DFT results

KLiTe₂ [#194], at 1.5 gigapascals by PET-OMAD-S (machine-learned potential) -> lowest optical phonon at the zone centre (negative if imaginary) -31.13 cm⁻¹
LiBaF3 [Pm-3m], +4.5% shear strain between [110] and [001] by optB88-vdW -> lowest optical phonon at the zone centre (negative if imaginary) 122.3 cm⁻¹
BaPbV2Se6 [P-6m2] by PET-OMat-S (machine-learned potential) -> volume 24.8 Å³ per atom
bismuth oxide bromide [#62], +1.5% equibiaxial strain in (001) by r²SCAN -> lowest optical phonon at the zone centre (negative if imaginary) 29.06 cm⁻¹, mean electronic relative permittivity 5.646, long-wavelength refractive index (mean over directions) 2.376 [expt.: BiOBr (layered BiOBr, P4/nmm): refractive index = 2.2 (nanostructure, at 1550 nm, in the basal plane, spectral ellipsometry)]
MoAs2 [Pa-3] by LAK -> net moment 0.72 μB per atom
ZrSiC₂ [#186], -0.75% [0001] uniaxial strain by r²SCAN -> lowest optical phonon at the zone centre (negative if imaginary) 22.80 cm⁻¹, mean electronic relative permittivity 12.12, long-wavelength refractive index (mean over directions) 3.481
SnZnSeTe [#123] by DFT-LDA -> elastic constant C13 27.74 GPa, elastic constant C33 110.5 GPa, elastic constant C44 17.76 GPa, Poisson's ratio (Hill average) 0.301, longitudinal speed of sound in a polycrystal 3.849 km/s, transverse speed of sound in a polycrystal 2.054 km/s
LiNbO3 [P21/c], -0.75% uniaxial strain along [100] by GGA-PBEsol -> energy relative to the unstrained cell 0.127 meV/atom, uniaxial stress, positive in tension -0.440 GPa
LiCuO [#63] by GGA-PBE -> energy of formation -1.13 eV per atom [expt.: LiCuO (I4/mmm): formation enthalpy = -391.9 kJ/mol (powder, 298 K, oxide melt drop solution calorimetry)]
Hg₂ZnTe₃ [#5], -0.5% [100] uniaxial strain by r2SCAN+SOC -> mean electron mass 0.24 electron masses
Ga₂AlPAs₂ [#5] by GGA-PBEsol -> shortest distance from As to its first shell of neighbours 2.441 Å, longest distance from As to its first shell of neighbours 2.454 Å
Pt₂Ni₂GeSi₃ [#6], -1% [100] uniaxial strain by GGA-PBEsol -> volume 13.6 Å³ per atom
NaBiZr₂O₆ [#146] by MACE-MPA-0 (machine-learned potential) (remark: without LO-TO splitting) -> top optical phonon 735 cm⁻¹
Cs₃PdF₅ [#127] by GGA-PBEsol (remark: doubtful: it includes the strain energy of another functional's geometry) -> energy of formation -2.26 eV per atom
hexagonal gallium(III) phosphide by GGA-PBE -> mean electron mass 0.18 electron masses [expt.: GaP (F-43m): electron mass = 0.25 m_e (n-type, cyclotron mass, B along [100], pulsed-field cyclotron resonance)]
TaNbBi₂ [#44] by DFT-LDA -> energy of formation 0.45 eV per atom
LiCuBr₂ [#115], -0.75% equibiaxial strain in (001) by B3PW91 -> calculated band gap 3.08 eV
Cu₂HfVO₄ [#123], at 16 gigapascals by SevenNet-l3i5 (machine-learned potential) -> volume 9.9 Å³ per atom
Hf2Sn2SeS7 [P1] by GGA-PBE -> calculated band gap 0.26 eV
Sr₂HfTiO₆ [#123], +3% equibiaxial strain in (110) by GGA-PBEsol -> lattice constant a 5.688 Å, lattice constant c 4.139 Å, density 6.177 g/cm³, mean distance to the nearest neighbour 2.159 Å, shortest distance from Sr to its first shell of neighbours 2.844 Å, longest distance from Sr to its first shell of neighbours 2.916 Å
phenacite-type germanium(IV) nitride, uniaxial ε_[11̄00] = +2.25%, ε⊥ = 0 by PET-OMAD-S (machine-learned potential) -> energy relative to the unstrained cell 5.565 meV/atom, uniaxial stress, positive in tension 6.377 GPa
SiGe [R-3m], +1% uniaxial strain along [11-20] by GGA-PBE -> lowest optical phonon at the zone centre (negative if imaginary) 76.24 cm⁻¹
CuZr₂ [#139] by GGA-PBEsol -> density of states within about 0.2 eV of the Fermi level 0.595 states/eV per atom, mean Fermi velocity 4.150 10⁵ m/s
alpha-cristobalite silicon dioxide [#92] by SevenNet-l3i5 (machine-learned potential) -> volume 15.4 Å³ per atom [expt.: volume = 14.11 Å³/atom (10 K, diffraction)]